DFT (PBEsol) run on Pb3ZnSTe3 (space group R3m) finished: formation energy = -0.24 eV per atom
MACE-MPA-0 (machine-learned potential) run on TiW2 (space group P-3m1) finished: formation energy = -0.08 eV per atom
SevenNet-0 (machine-learned potential) run on magnesium hafnate (MgHfO3) (space group R-3) finished: formation energy = -3.21 eV per atom
DFT (r2SCAN) run on Ca4TaSbN6 (space group C2) finished: formation energy = -1.03 eV per atom
hybrid DFT (HSE06) run on Mg3Hf2TiIr3Ga3 (space group Imm2) finished: formation energy = -0.68 eV per atom
DFT (LDA) run on MgZnSSe (space group Pmm2) finished: formation energy = -1.05 eV per atom
mBEEF run on Pb3ZnSe2Te2 (space group R3m) (remark: doubtful: it includes the strain energy of another functional's geometry) finished: formation energy = -0.37 eV per atom
LAK run on CuAg2C3N3S3 (space group Cm) (remark: doubtful: it includes the strain energy of another functional's geometry) finished: formation energy = 0.06 eV per atom
TM run on Cs2NaTaTe2Se2 (space group C2) finished: formation energy = -0.94 eV per atom
DFT (PBEsol) run on TiTa2W3 (space group P4/mmm) finished: formation energy = -0.03 eV per atom
r²SCAN+D3(BJ) run on CsNaAuBi (space group Ama2) (remark: doubtful: it includes the strain energy of another functional's geometry) finished: formation energy = -0.41 eV per atom
RPA@r²SCAN run on SrO (space group P63/mmc), started as P63/mmc finished: formation energy = -2.94 eV per atom; vs lab value: SrO (NaCl type, Fm-3m): formation enthalpy = -592 kJ/mol (298 K)
MACE-MPA-0 (machine-learned potential) run on Heusler MnNi2Al finished: formation energy = -0.43 eV per atom; vs lab value: MnNi2Al (alloy, Pm-3m): formation enthalpy = -128 kJ/mol (high-temperature direct reaction calorimetry)
SevenNet-l3i5 (machine-learned potential) run on MgZn3S3Se (space group R3m) finished: formation energy = -0.93 eV per atom
hybrid DFT (HSE06) run on LuZrPSe (space group R3m) (remark: doubtful: it includes the strain energy of another functional's geometry) finished: formation energy = -1.65 eV per atom
r²SCAN+rVV10 run on Rb2CaCl2Br2 (space group I4/mmm) finished: formation energy = -2.43 eV per atom
DFT (PBEsol) run on SrLiIn4Pd2 (space group Immm) finished: formation energy = -0.54 eV per atom
hybrid DFT (HSE06) run on LuAlSi (space group I41md) (remark: doubtful: it includes the strain energy of another functional's geometry) finished: formation energy = -0.54 eV per atom
PET-OMat-S (machine-learned potential) run on In2AlAsSb2 (space group P3m1) finished: formation energy = -0.17 eV per atom
DFT (r2SCAN) run on Y3ScHf4Ag4 (space group Cm) finished: formation energy = -0.11 eV per atom
DFT (r2SCAN) run on Sc2ZrN2 (space group R-3m) finished: formation energy = -1.69 eV per atom
vdW-DF2 run on Hg2SSe (space group P3m1) finished: formation energy = -0.23 eV per atom
r²SCAN+D3(BJ) run on Ti2SnSSe5 (space group P3m1) finished: formation energy = -1.03 eV per atom
DFT (LDA) run on LuPd4In (space group F-43m) finished: formation energy = -0.64 eV per atom